Calculated properties

With HISS, we obtain for FeC2N2S2 in C2/m (remark: not the ground state) a calculated band gap of 3.6 eV. Measurements on it find a band gap of 3.2 eV (powder, diffuse reflectance). With r2SCAN, we obtain for orthorhombic YAlGe in Cmcm a formation energy of -0.6 eV/atom. With EAM (force field), we obtain for tetragonal Ag5Cu in P4/mmm a volume of 16 Å³/atom. Calculations on cubic Pt in Fm-3m ((111) biaxial strain, ε = +1.5%) with r2SCAN yield a resistivity times mean free path, ρλ (in the basal plane) of 4.001 10⁻¹⁶ Ω m², a resistivity times mean free path, ρλ (along c) of 3.189 10⁻¹⁶ Ω m², an energy relative to the unstrained cell of 5.236 meV/atom and a mean in-plane stress, positive in tension of 3.889 GPa. With HSE06, we obtain for SrMoF6 in P312 (+0.8% biaxial strain in the (11-20) plane) a strain normal to the (11-20) plane of -1.248 %. Calculations on RbO3 in P21 with HSE06 (remark: doubtful: it relaxed to a cell whose proportions differ from the given one's by over 8%) yield a volume of 18 Å³/atom. With WC, we obtain for hexagonal ScCu5 in P6/mmm a formation energy of -0.1 eV/atom. With optPBE-vdW, we obtain for tetragonal ScPtNiIn in I-4m2 a density of states within about 0.4 eV of the Fermi level of 0.613 states/eV per atom. With r2SCAN, we obtain for orthorhombic Ga2Al2As3Sb in Cmm2 (uniaxial strain ε = +2% along [010]) an energy relative to the unstrained cell of 3.162 meV/atom and a uniaxial stress, positive in tension of 2.059 GPa. With PBEsol, we obtain for tetragonal Pt3Ni2Au in P4/mmm (pressurized to 5 GPa) a density of states within about 0.2 eV of the Fermi level of 1.258 states/eV per atom, a spin polarisation near the Fermi level of -35.90 % and a largest spin moment on one atom of 0.686 μB. With rigid-ion Morse (force field), we obtain for tetragonal MgZn2O3 in I4/mmm ((001) biaxial strain, ε = +1.6%) an energy relative to the unstrained cell of 4.617 meV/atom and a mean in-plane stress, positive in tension of 4.802 GPa. With r²SCAN+SOC, we obtain for cubic NbPt3 in Pm-3m (+1% (001) biaxial strain, out-of-plane dimension fixed) a calculated band gap of 0.0 eV.